Calculated properties

Task: estimate the PET-OMAD-S+D3(BJ) (machine-learned potential) result for rubidium cadmium indium chloride (RbCdInCl6) in P312.
Answer: c44 9.16 GPa, ν_VRH 0.339, aggregate compressional wave velocity V_P 2.860 km/s, polycrystalline transverse sound velocity 1.410 km/s and Debye temperature from elastic wave velocities 153.3 K

Task: estimate the HSE06 result for an oxygen substitutional on nitrogen in In4NP3 in Amm2 (1/4 substitution).
Answer: theoretical HOMO-LUMO energy gap ΔE_HL 0.000 eV

Q: What does optB86b-vdW give for a (001) film of ZrAgAl (about 11 Å thick (on the ordered crystal's own axes))?
A: The near-Fermi-level density of states (DOS, window half-width ≈ 0.2 eV) is 0.711 states/eV per atom.

In the lab, TiS2 (P-3m1) shows a formation enthalpy of -407 kJ/mol (powder, thermochemical tables of Kubaschewski et al.).
Q: What does PET-OMAD-S (machine-learned potential) give for cubic titanium disulphide?
A: The formation energy is -1.35 eV/atom.

Task: estimate the PBEsol result for a (100) film of Ir2CoNi (about 7 Å thick).
Answer: unit-cell edge length a 3.610 Å, lattice parameter b 7.463 Å, mean distance to the closest neighbouring atom 2.499 Å and separation of the outermost nuclei along the surface normal 5.354 Å

Q: What does r2SCAN give for manganese rhodium boride (Mn2Rh6B) in Fm-3m?
A: The unit-cell edge length a is 7.838 Å, the mass per unit volume is 10.18 g/cm^3, the mean distance to the closest neighbouring atom is 2.196 Å and the shortest interatomic distance d_min is 2.031 Å.

Q: What does optPBE-vdW give for Fe6Ga4Si5Ge3 in Amm2 (remark: doubtful: it includes the strain energy of another functional's geometry)?
A: The enthalpy of mixing ΔH_mix from the Cmcm end members Fe3Ga2Si4 and Fe3Ga2Ge4 is 15.40 meV per atom.

Task: estimate the PBEsol result for K2NiF4-type SRO214.
Answer: near-Fermi-level density of states (DOS, window half-width ≈ 0.4 eV) 0.457 states/eV per atom

Q: What does HISS give for a sheet of CaOCl?
A: The VBM depth below vacuum is 9.20 eV.

Q: What does PET-OMat-S (machine-learned potential) give for a silver substitutional on copper in sodium copper zirconium sulfide (NaCuZrS3) in Cmcm (1/6 substitution)?
A: The substitution energy E_sub is 0.92 eV.

Task: estimate the r2SCAN+rVV10 result for Ba4PBiO in I4mm (remark: doubtful: it includes the strain energy of another functional's geometry).
Answer: formation energy -1.72 eV/atom

Q: What does r2SCAN give for LaYSc8Ni10 intermetallic in I4/mmm?
A: The formation energy is -0.43 eV/atom.

Task: estimate the r2SCAN result for a scandium substitutional on barium (20-fold site) in orthorhombic dibarium silicate (1/8 substitution).
Answer: substitution energy E_sub 2.14 eV

Q: What does r2SCAN give for a rhenium substitutional on silicon in β-YPS (1/6 substitution)?
A: The total spin moment m_s of the cell is 1 Bohr magnetons and the max. atomic spin moment m_s is 0.509 Bohr magnetons.

Q: What does r2SCAN give for a neutral As vacancy (next to 4 In) in In5AlN4As2 in P3m1 (36-atom cell)?
A: The near-Fermi-level density of states (DOS, window half-width ≈ 0.4 eV) is 0.130 states/eV per atom.

Q: What does GAM give for a (11-20)-cut slab of barium palladium germanide (Ba2PdGe) (thickness t ≈ 9 Å (ordered-cell indices), Pt substitution at the outermost Pd sites)?
A: The near-Fermi-level density of states (DOS, window half-width ≈ 0.2 eV) is 1.020 states/eV per atom.

Q: What does LDA give for the neutral nitrogen self-interstitial in chromium dinitride in P-6m2 (36-atom supercell, N-rich conditions) (remark: doubtful: it includes the strain energy of another functional's geometry)?
A: The E_f is 6.35 eV.

Task: estimate the rMS-RPBEl result for a two-dimensional structure of chromium selenide bromide in P3m1 (2 ML).
Answer: theoretical VBM–CBM gap 1.31 eV

Q: What does HSE06 give for an arsenic substitutional on tellurium (site 1 of 2) in Zn3SSeTe in Pm (1/4 substitution) (remark: doubtful: the run may have ended in a false, metastable or unconverged electronic or spin state)?
A: The theoretical largest E_g near the Fermi energy is 1.279 eV.

Task: estimate the r2SCAN result for an indium substitutional on germanium (site 4 of 5) in Ge5C in P-3m1 (1/40 substitution).
Answer: unit-cell edge length a 3.783 Å, c 18.78 Å and change in cell volume per atom 1.137 %

Q: What does HSE06 give for the (101) surface of Zr3Fe2Au in P4/mmm (5.9 Å film) (remark: doubtful)?
A: The net magnetization is 0.27 μ_B/atom.

Task: estimate the r2SCAN+rVV10 result for cesium nickel chloride (Cs2NiCl5) in I4mm.
Answer: hole eff. mass (directional harmonic avg.) 2.029 mₑ and max. atomic spin moment m_s 0.845 Bohr magnetons

Task: estimate the BLYP result for PdIn2 in I4/mcm.
Answer: theoretical VBM–CBM gap 0.00 eV

Task: estimate the r2SCAN result for a (11-20)-cut slab of MgIr2Zn6 intermetallic (approximately 7 Å in thickness, {10-10}-oriented with respect to the parent hexagonal axes) (remark: doubtful).
Answer: near-Fermi-level density of states (DOS, window half-width ≈ 0.2 eV) 0.324 states/eV per atom

Task: estimate the PBEsol result for a tantalum substitutional on calcium (site 2 of 2) in calcium palladium silicide (CaPd3Si2) in Imm2 (1/6 substitution).
Answer: substitution energy E_sub 3.40 eV

Task: estimate the PBEsol result for neutral silver on the indium site in YScAgIn intermetallic in F-43m (supercell of 32 atoms).
Answer: near-Fermi-level density of states (DOS, window half-width ≈ 0.4 eV) 0.922 states/eV per atom

Q: What does r2SCAN+D3(BJ)+SOC give for a mercury substitutional on aluminum in chalcopyrite silver aluminum ditelluride (1/8 substitution) (remark: doubtful: it includes the strain energy of another functional's geometry)?
A: The substitution energy E_sub is 1.45 eV.

Q: What does r2SCAN give for Mn9SiGe2 in P-3m1?
A: The theoretical VBM–CBM gap is 0.00 eV.

Q: What does HISS give for a (001) slab of tungsten vanadium oxide (WVO4) in P-421m (11.1-Å-thick slab) (remark: doubtful)?
A: The electron affinity χ is 5.38 eV.

Task: estimate the r2SCAN result for cadmium mercury telluride (Cd4Hg3Te7) in Cm.
Answer: unit-cell edge length a 8.042 Å, lattice parameter b 4.643 Å and c 26.64 Å

Q: What does PBEsol give for a (10-10) slab of Ru2Ir2CuAl3 intermetallic in R-3m (6.1-Å-thick slab)?
A: The surface energy γ is 2.84 J/m2.

In the lab, undoped Th3N4 (R-3m) shows a band gap of 1.7 eV.
Q: What does DD-PBE0 give for a neutral vacancy on the thorium sublattice (4-fold site) in trithorium tetranitride in R-3m (supercell of 28 atoms)?
A: The theoretical largest E_g near the Fermi energy is 2.309 eV and the theoretical HOMO-LUMO energy gap ΔE_HL is 0.274 eV.